With DFT-r2SCAN, we obtain for BaSbTe3 [P212121] (temperature: 900, carriers: holes, doping: 19) an AMSET peak σS² along the most favorable axis divided by σS² along the least favorable axis at equal p-type doping and 900 K of 8.6, a ZT_max (p-type, T = 900 K, κ$_{ph}$ assumed) of 0.30, a deformation potential constant for holes of 1.0 eV, an ε$_∞$ (AMSET input) of 14.7, an effective phonon energy for polar optical scattering of 11 meV and a longitudinal elastic constant supplied to AMSET of 41 GPa.

With DFT-r2SCAN, we obtain for MoSiN$_4$ [No. 187] a computed band gap of 1.5 eV.

Calculations on the (11-21) surface of GaGeP [P3m1] with DFT-r2SCAN (remark: may be polar) yield a surface energy of 1.0 J/m^2.

Calculations on half-Heusler HfRhBi with r2SCAN with the gap of HSE06, with independent particles yield a k$_{film}$(365 nm) of 2.67 and a film n at 365 nm of 4.10.

Calculations on LaBeSbO$_5$ [No. 15] with DFT-r2SCAN yield a net magnetic moment μ of 0.0 μB per atom.

Calculations on Hf3TiO8 [I-42m] with DFT-r2SCAN yield a computed band gap of 3.9 eV.

Calculations on Li$_3$Hf$_2$Zr$_2$Ni$_4$In$_3$Pb [No. 8] with DFT-HSE06 yield a formation energy from the elements of -0.4 eV/atom.

Calculations on (NO)(PF6) [P-1] with r2SCAN+rVV10 yield a shear modulus μ of 11 GPa and a modulus of elasticity of 28 GPa.

Calculations on MnGeO4 [Cmmm] with r2SCAN+U yield a V/N of 9 Å3/atom.

Calculations on SiB$_4$O$_8$ [No. 5] with DFT-r2SCAN yield a V/N of 8 Å3/atom.

Calculations on TiNbMn2Ni4Sb4 [I-4] with DFT-r2SCAN yield a shear modulus μ of 65 GPa and a modulus of elasticity of 167 GPa.

With r2SCAN+U, we obtain for Tl$_2$CuAuO$_2$ [No. 22] a shear modulus μ of 10 GPa and a modulus of elasticity of 26 GPa.

With HSE06+D3, we obtain for TaOI$_2$Br [No. 12] a V/N of 28 Å3/atom.

With Meep, on r2SCAN, we obtain for Ta$_5$Pd$_3$Se [No. 129] a WGP ER (λ = 248 nm) of 33.7 dB and a transmittance of the wire-grid polariser at a wavelength of 248 nm of 46 %.

With DFT-r2SCAN, we obtain for wurtzite-kesterite Ag$_2$ZnSiS$_4$ a net magnetic moment μ of 0.0 μB per atom.

With DFT-HSE06, we obtain for Be$_2$TeSe [No. 122] a formation energy from the elements of -0.7 eV/atom.

With DFT-r2SCAN, we obtain for CdZn$_2$O$_3$ [No. 9] a net magnetic moment μ of 0.0 μB per atom.

Calculations on ScAl$_7$N$_8$ [No. 156] with DFT-r2SCAN yield a density of 3.31 g/cc, an energy above the lowest-energy combination of other phases of 76 meV/atom and an atomization energy per atom of 5.84 eV/atom.

With DFT-r2SCAN, we obtain for 4H-gallium(III) nitride (temperature: 300) a phonon thermal conductivity κ$_{ph}$ in the direction where it is highest, from the Boltzmann equation with r2SCAN at room temperature of 184.32 W m⁻¹ K⁻¹, an isotopically pure average lattice thermal conductivity at room temperature (r2SCAN, BTE) of 244.47 W m⁻¹ K⁻¹, a 4-phonon to total scattering rate ratio for heat-carrying modes (phonon BTE, r2SCAN, 300 K) of 5.2 %, a Λ at κ$_{cum}$/κ$_L$ = 0.5 (r2SCAN phonon BTE, 300 K) of 285.4 nm, a κ$_{ph}$,a (300 K, r2SCAN BTE) of 184.32 W m⁻¹ K⁻¹ and a b-axis κ$_l$ at room temperature obtained by solving the BTE with the r²SCAN functional of 184.32 W m⁻¹ K⁻¹. Experimentally, GaN (wurtzite, P63mc) has a thermal conductivity of 215 W/(m K) (in the basal plane, low defect density, natural isotopes).

Calculations on C14 SrMg$_2$ (10$\bar{1}$2) [No. 194] with DFT-r2SCAN yield a surface energy of 0.7 J/m^2.

Calculations on InSbS$_3$ [No. 166] with r2SCAN+rVV10 yield a density of 4.73 g/cc and an atomization energy per atom of 3.40 eV/atom.

With DFT-HSE06, we obtain for alpha-zinc thioaluminate a computed minimum direct band gap of 3.46 eV.

With DFT-HSE06, we obtain for tellurium dioxide (TeO$_2$) [No. 19] an absolute Raman efficiency of the dominant line above 50 cm⁻¹ at the HSE06 level of 466.4 10⁻⁹ per cm and steradian, a total Raman scattering efficiency above 50 cm⁻¹ (HSE06, LO modes excluded) of 1630.7 10⁻⁹ per cm and steradian, a fraction of the total integrated Raman intensity in the strongest peak (HSE06) of 29 % and a HSE06 maximum zone-center phonon frequency without the non-analytical term correction of 843 cm-1. When TeO2 (P41212) is measured, the highest zone-centre phonon is 786 cm⁻¹ (at 85 K, by Raman scattering, on a single crystal).

Calculations on monoclinic lithium metatitanate with r2SCAN+U yield an incompressibility of 118 GPa.